Simulation summary

Hg$_{4}$Mg$_{3}$Se$_{2}$Te$_{5}$ [R3m] / PBEsol (remark: without LO-TO splitting) / highest zone-center phonon: 287 cm⁻¹
Pb$_{3}$ZnSe$_{4}$ [Amm2] / PBEsol (remark: without LO-TO splitting) / highest zone-center phonon: 170 cm⁻¹
2H delafossite AgAlO$_{2}$ / SCAN / volume: 11.0 Å³ per atom; vs observed: volume 11.09 Å³/atom (diffraction)
Mg2LaCuP3 [P63/mmc] / r2SCAN+SOC / formation energy: -0.83 eV per atom